First-principles data

tetragonal cesium potassium sulfide (Cs₃KS₂) in P4̄m2, neutral cesium-on-potassium antisite, 24 atoms per supercell | r2SCAN+rVV10 | calculated width of the largest electronic gap close to E_F: 2.173 eV | calculated gap between the highest occupied and lowest unoccupied levels: 2.173 eV
orthorhombic palladium indium germanide (Pd₅In₂Ge) in Pbam, (100) slab, 14.0 Å thick film | PET-OMat-S (machine-learned potential) | surface energy γ: 0.86 J/m^2
orthorhombic Ge2 Si1 Sn1 in Pmc2₁ | DFT-r2SCAN (remark: doubtful: the gap is so narrow that the bands may be crossed or inverted) | calculated electronic band gap: 0.10 eV
B1 MgO, substitutional calcium on the magnesium site, on 1 of 27 sublattice sites | LAK | calculated width of the largest electronic gap close to E_F: 5.840 eV | calculated gap between the highest occupied and lowest unoccupied levels: 5.840 eV [measured: undoped MgO (rock-salt, Fm-3m): band gap = 7.8 eV (approximate)]
La-Rh-Ga compound LaRhGa, thin film exposing the (101̄0) face, ~12 Å thick, indexed on the ordered crystal's axes | DFT-PBEsol | work function Φ: 2.71 eV
tetragonal C1 Hf2 N4 Ti3 (110) in I4mm, 8.7 Å thick film | rMS-RPBEl (remark: doubtful: it includes the strain energy of another functional's geometry) | surface energy γ: 1.30 J/m^2
tetragonal La-Ag-Cu compound La₅Ag₄Cu in P4/mmm | vdW-DF-cx | calculated electronic band gap: 0.00 eV
Th3P4-type Th₃Sb₄, neutral hydrogen interstitial, 28-atom supercell, Sb-rich conditions | OFR2 (remark: doubtful) | E_form: 0.55 eV
monoclinic Pb1 S1 Se1 Sn1 in P2/m, substitutional indium on the lead site (next to 4 S and 2 Se), on 1 of 8 sublattice sites | BLYP (remark: doubtful: it includes the strain energy of another functional's geometry) | ΔE_sub: 0.26 eV
tetragonal Ba-Mg-Ag-In compound BaMgAg₂In in I4̄m2, substitutional cesium on the barium site, on 1 of 5 sublattice sites | r2SCAN+SOC (remark: doubtful: it includes the strain energy of another functional's geometry) | ΔE_sub: 1.75 eV
tetragonal Fe-Co-Ni compound Fe₄CoNi₁₁ in P4/mmm | HISS | density of states within about 0.4 eV of the Fermi energy: 0.201 states/eV per atom | spin polarization near the Fermi level: -19.32 % | largest on-site spin moment: 3.599 μB
HfNb2C3 in P-3m1 | MS-PBEl | calculated electronic band gap: 0.00 eV
triclinic Ge9 Si3 Sn4 in P1, neutral silicon self-interstitial, 32 atoms per supercell | DFT-HSE06 | calculated gap between the highest occupied and lowest unoccupied levels: 0.000 eV
tetragonal Fe-Co compound Fe₈Co in I4/mmm, neutral iron vacancy (next to 8 Fe), 27 atoms per supercell | DFT-r2SCAN | density of states within about 0.4 eV of the Fermi energy: 0.619 states/eV per atom | spin polarization near the Fermi level: -55.91 % | total magnetic moment per cell: 66.37 μB | largest on-site spin moment: 2.965 μB
Sc-Pt compound Sc₃Pt₂, thin film exposing the (101̄0) face, ≈12 Å thick, Pt → Pd substitution at the outermost Pt sites | DFT-r2SCAN | work function Φ: 3.73 eV
orthorhombic magnesium cobalt rhodium silicide (Mg₂CoRhSi) in Pmc2₁ | DFT-PBEsol | volume per atom: 14.9 Å³ per atom
ScHfRhZn in F-43m, neutral Zn vacancy, 32-atom cell, from the pure elements | DFT-PBEsol | E_form: 0.97 eV
Heusler MnRh₂Al | DFT-PBEsol | volume per atom: 13.2 Å³ per atom
pseudowollastonite-type SrSiO₃ | DFT-HSE06 | calculated width of the largest electronic gap close to E_F: 6.434 eV | calculated gap between the highest occupied and lowest unoccupied levels: 6.434 eV
tetragonal barium magnesium oxide (BaMgO₂) in P4/nmm, (100) slab, 9.8 Å thick film | PBEsol+D3 | calculated direct gap E_g,dir: 2.778 eV
γ-InSe, freestanding sheet, 2L | rev-vdW-DF2 | calculated direct gap E_g,dir: 0.976 eV [measured: bulk InSe (rhombohedral, R3m): smallest direct gap = 1.35 eV]
MgSbTe2Br in C2/m | MACE-MPA-0 (machine-learned potential) | enthalpy of formation: -0.69 eV/atom
ZrCoZn in P-62m | DFT-PBEsol | volume per atom: 14.9 Å³ per atom
hexagonal zirconium niobium nitride (ZrNb₂N₃) in P6̄m2, substitutional oxygen on the nitrogen site (site 1 of 3), on 1 of 24 sublattice sites | DFT-HSE06 | density of states within about 0.4 eV of the Fermi energy: 0.229 states/eV per atom
orthorhombic Cu2 S3 Si1 in Cmc2₁, substitutional bismuth on the silicon site, on 1 of 6 sublattice sites | DFT-HSE06 | calculated width of the largest electronic gap close to E_F: 2.078 eV | calculated gap between the highest occupied and lowest unoccupied levels: 0.000 eV [measured: undoped Cu2 S3 Si1 (Cc): band gap = 2.56 eV (powder)]
La2RuPd in Fm-3m, (110) surface, 5.0 Å film | DFT-PBEsol | surface energy γ: 0.73 J/m^2
tetragonal Ti-Ag-Au-Zn compound Ti₄Ag₃AuZn₈ in I4/mmm | DFT-PBEsol | ρ_calc: 8.394 g/cm^3 | mean nearest-neighbour distance: 2.759 angstrom | a: 7.961 angstrom | c-axis lattice parameter: 7.710 angstrom | average nearest-neighbor distance around Au (CN = 12): 2.785 angstrom | average nearest-neighbor distance around Ag (CN = 12): 2.786 angstrom
triclinic zirconium iridium phosphide (Zr₂IrP) in P1̄, substitutional niobium on the zirconium site (next to 3 Ir and 4 P), on 1 of 16 sublattice sites | DFT-r2SCAN | ΔE_sub: 1.02 eV
tetragonal thallium lead telluride (Tl₄PbTe₃) in I4/mcm, substitutional antimony on the tellurium site (10-fold site), Sb doping level: 8.33% | DFT-HSE06 | calculated width of the largest electronic gap close to E_F: 0.479 eV | calculated gap between the highest occupied and lowest unoccupied levels: 0.000 eV [measured: undoped Tl4PbTe3 (tetragonal, I4/mcm): band gap = 0.19 eV (single crystal, ellipsometry / UV-vis diffuse reflectance)]
gallium selenide (GaSe), freestanding sheet | DFT-HSE06 | calculated width of the largest electronic gap close to E_F: 2.747 eV | calculated gap between the highest occupied and lowest unoccupied levels: 2.747 eV
YAgS2 in P-421m, (001) surface, 12.2 Å film | r2SCAN+SOC | conduction band minimum below the vacuum level: 3.37 eV
SrAg2InGa in Imm2, neutral Ag-on-In antisite, 25-atom cell, from the pure elements | WC (remark: doubtful: it includes the strain energy of another functional's geometry) | E_form: 0.57 eV